According to HISS, BaAl2S4 (barium thioaluminate) (I422, tetragonal) has an electron effective mass of 0.60 m_e.

At the r2SCAN level, Ca3SnF2 (Cmcm, orthorhombic) (+0.8% biaxial strain in the (001) plane) shows a lattice constant a of 9.048 Å, a lattice constant b of 11.71 Å, a lattice constant c of 5.238 Å, a density of 3.316 g/cm³, a mean distance to the nearest neighbour of 2.463 Å and a shortest distance from F to its first shell of neighbours of 2.284 Å.

According to optB86b-vdW+U, MnPd2O6 (P-31m, trigonal) has a volume of 11.3 Å³/atom.

At the LDA level, AlB3P4 (R3m, rhombohedral) shows a volume of 13.2 Å³/atom.

According to EAM (force field), Pt5Pd3 (R-3m, rhombohedral) has an elastic constant C44 of 57.43 GPa, a Poisson's ratio (Hill average) of 0.392, a longitudinal speed of sound in a polycrystal of 4.486 km/s, a transverse speed of sound in a polycrystal of 1.895 km/s and an elastic Debye temperature of 259.7 K.

At the rMGGAC level, SrH2CaO2BrCl (Cm, monoclinic) (on the lattice of SrH2PbO2BrCl) shows a computed band gap of 5.79 eV.

At the r2SCAN+SOC level, HfPt2Se4Te2 (P-3m1) shows a computed band gap of 0.00 eV.

At the r2SCAN+rVV10 level, Pb2CdSn2S5 (R-3m, rhombohedral) shows a volume of 24.1 Å³/atom.

According to MACE-MPA-0 (machine-learned potential), Ti3Ru (Immm, orthorhombic) has a volume of 15.6 Å³/atom.

According to PET-OMAD-S (machine-learned potential), cubic titanium trialuminide (+0.5% uniaxial strain along [110]) (remark: without LO-TO splitting) has a highest zone-center phonon of 337 cm-1.

According to vdW-DF-cx, VMn2 (I4/mmm) has a volume of 11.2 Å³/atom.

At the AM05 level, Ag4RhNi (I422, tetragonal) (remark: doubtful: it includes the strain energy of another functional's geometry) shows a formation energy of 0.34 eV/atom.

According to PBEsol, Ag3AuSe2 (R32, rhombohedral) has a volume of 24.6 Å³/atom. When Ag3AuSe2 (I4132) is measured, the volume is 20.52 Å³/atom (diffraction).

At the PBEsol level, TaCr2Mn (F-43m) (+1.2% biaxial strain in the (111) plane) shows a lowest optical phonon at the zone centre (negative if imaginary) of 217.1 cm⁻¹.

According to optB88-vdW, YTlSSe (P-6m2, hexagonal) has a volume of 27.7 Å³/atom.

At the PBEsol level, CdGa4Bi4Se (R3m, rhombohedral) (remark: without LO-TO splitting) shows a highest zone-center phonon of 221 cm-1.